First-principles data

With GGA-PBEsol, we obtain for TaAl2 (P6222) a volume per atom of 16.5 Å3/atom.

In experiments on unstrained Bi2Se3 (R-3m), the volume is 28.38 Å³/atom (diffraction). Calculations on rhombohedral Bi2Se3 (R-3m) (-2% biaxial strain in the (0001) plane) with GFN1-xTB (tight binding) yield a volume per atom of 25.3 Å3/atom.

As measured, Gd1 Pt3 (Pm-3m) has a volume of 17.12 Å³/atom (diffraction). Calculations on cubic Gd1 Pt3 (Pm-3m, no. 221) with MACE-MPA-0 (machine-learned potential) yield a volume per atom of 18.0 Å3/atom.

As measured, unstrained LiZnPO4 (Cc) has a volume of 12.02 Å³/atom (diffraction). With GGA-PBEsol, we obtain for LiZnPO4 (I-4) (-2% uniaxial strain along [001]) a volume per atom of 11.8 Å3/atom.

With vdW-DF-cx, we obtain for CdZnAl4O8 (F-43m) a volume per atom of 10.2 Å3/atom.

With DFT-LDA, we obtain for hexagonal ordered In0.5Ga0.5Se0.5Te0.5 (P-6m2, no. 187) a volume per atom of 28.5 Å3/atom.

Experiment gives unstrained Al (Fm-3m) a volume of 16.41 Å³/atom (diffraction). Calculations on hcp Al (biaxial ε_∥ = -1.6%, (0001) plane) with GGA-PBE yield a volume per atom of 16.3 Å3/atom.

Calculations on orthorhombic O5 Sn1 W1 (Pmm2, no. 25) (at 12 GPa) with GGA-PBEsol yield a volume per atom of 13.1 Å3/atom.

With r²SCAN, we obtain for Ti2Ag (I4/mmm) a volume per atom of 17.1 Å3/atom.

Calculations on Cr3Mn3Zn2C2 (P4mm) with GGA-PBE yield a volume per atom of 11.6 Å3/atom.

In the lab, unstrained TiN (Fm-3m) shows a volume of 9.49 Å³/atom (diffraction). Calculations on δ-TiN (biaxial ε_∥ = -2%, (001) plane) with DFT-LDA yield a volume per atom of 8.8 Å3/atom.

With DFT-LDA, we obtain for tetragonal Li1 Sb1 (P4/mmm, no. 123) a volume per atom of 20.4 Å3/atom.

When MnPt3 (Pm-3m) at ambient pressure is measured, the volume is 14.80 Å³/atom (diffraction). Calculations on L12 MnPt3 (Pm-3m) (at 3 GPa) with DFT-LDA yield a volume per atom of 14.0 Å3/atom.

With PBE+D3, we obtain for tetragonal C2 Ge1 Pb1 (P-4m2, no. 115) ([110] axis strained uniaxially by -2%) a volume per atom of 14.9 Å3/atom.

Calculations on tetragonal F4 Hg1 Rb2 (I4/mmm, no. 139) (at 2 GPa) with GGA-PBEsol yield a volume per atom of 19.6 Å3/atom.

Calculations on ScGe2TaO6 (Fm-3m) (at 3 GPa) with r²SCAN yield a volume per atom of 12.7 Å3/atom.

With MACE-MPA-0 (machine-learned potential), we obtain for Cd3SeTe2 (P-3m1) (at 1 GPa) a volume per atom of 26.6 Å3/atom.

Calculations on rhombohedral Ag1 O6 Sb1 Zn3 (R-3c, no. 167) with GGA-PBE yield a volume per atom of 13.3 Å3/atom.

With EAM (force field), we obtain for cubic Ag1 W1 (Pm-3m, no. 221) (at 4 GPa) a volume per atom of 16.3 Å3/atom.

Calculations on trigonal Cu2 In1 O4 Sc1 (P-3m1, no. 164) ([1-100] axis strained uniaxially by -2%) with MACE-MPA-0+D3(BJ) (machine-learned potential) yield a volume per atom of 13.3 Å3/atom.

With SevenNet-l3i5 (machine-learned potential), we obtain for tetragonal Al1 Co2 Ta1 (P4/mmm, no. 123) (remark: doubtful: it relaxed to a cell whose proportions differ from the given one's by over 8%) a volume per atom of 13.0 Å3/atom.

With GGA-PBEsol, we obtain for Hf2ZrGeO8 (R3m) a volume per atom of 10.3 Å3/atom.

In experiments on unstrained InSb (F-43m), the volume is 33.85 Å³/atom (diffraction). With GGA-PBE, we obtain for InSb (Immm) (-1% biaxial strain in the (100) plane) a volume per atom of 28.1 Å3/atom.

Calculations on trigonal Cr1 Ni1 Te2 (P-3m1, no. 164) ([11-20] axis strained uniaxially by -1.5%) with GGA-PBE yield a volume per atom of 20.6 Å3/atom.